- Ga2Se2Te [R-3m]: LDA volume 22.3 Å³ per atom [experimental value: Ga2Se2Te (I41md): volume 28.26 Å³/atom (diffraction)]
- Au3B2 [R-3c]: PET-OMAD-S (machine-learned potential) volume 13.4 Å³ per atom
- Na₂O₆SnTe [R3], under uniaxial strain of -1% in the [0001] direction: r²SCAN volume 12.9 Å³ per atom [experimental value: unstrained Na2O6SnTe (P21/c): volume 11.35 Å³/atom (diffraction)]
- CoCu₁₀Pt [C2/m]: GGA-PBEsol volume 11.6 Å³ per atom